DFT results

| Crystal | Symmetry | Case | Theory | Remark | Result | experiment |
|---|---|---|---|---|---|---|
| cubic Hf$_2$CrMn | #225 | - | HSE06 | without LO-TO splitting | highest phonon wavenumber at q = 0 (without LO–TO splitting) 221 cm-1 | - |
| paraelectric LiNbO$_3$ | - | - | PBEsol+U | - | mean atomic volume 11 Å³ per atom | volume 10.29 Å³/atom (diffraction) |
| PuIn | P4/mmm | - | WC | - | DOS near E$_F$ (about ±0.4 eV) 2.328 states/eV per atom; spin polarisation near the Fermi level 78.07 %; maximum local spin moment 5.119 Bohr magnetons | - |
| RuF2Cl2 | Cmmm | - | LDA | not the ground state | mean atomic volume 16 Å³ per atom | - |
| BaPtCdGa2 | I-4m2 | -0.75% uniaxial strain along [110] | r²SCAN | - | cell parameter a 4.590 Å; c lattice constant 10.95 Å; mass per unit volume 8.416 g cm⁻³; mean nearest-neighbour (NN) spacing 2.823 Å; shortest Ba–X distance (X in the first shell) 3.527 Å; longest center-to-vertex distance in the Ba coordination polyhedron 3.571 Å | - |
| Au2Al2C3 | R3m | - | PBEsol | - | E$_f$ 0.8 eV per atom | - |
| moganite (SiO$_2$) | #15 | +1.6% biaxial strain in the (010) plane | r²SCAN | doubtful | harmonic mean of the directional hole effective masses 3.480 m0 | - |
| trigonal NaLa$_2$Se$_3$ | #164 | - | LDA | doubtful: it includes the strain energy of another functional's geometry | E$_f$ -1.8 eV per atom | - |
| cubic Ni$_2$AuAl | #216 | on the lattice of Ni2AuSn | LDA | - | magnetic moment per atom 0.0 μB per atom | - |
| hexagonal ReRu$_3$ | #194 | - | r²SCAN | - | E$_f$ -0.1 eV per atom | - |
| monoclinic PbPdSe$_2$O$_6$ | #15 | - | SevenNet-l3i5 (machine-learned potential) | without LO-TO splitting | highest phonon wavenumber at q = 0 (without LO–TO splitting) 786 cm-1 | - |
| cubic CaHfPb$_2$O$_6$ | #216 | - | r²SCAN | - | median optical excitation energy 6.798 eV | - |